C₄H₁₀F₄GeS₂ in P2₁/c, under an applied pressure of 3 GPa / rVV10 / volume: 9.0 Å³ per atom [measured: C4H10F4GeS2 (P21/c) at ambient pressure: volume = 10.28 Å³/atom (120 K, diffraction)]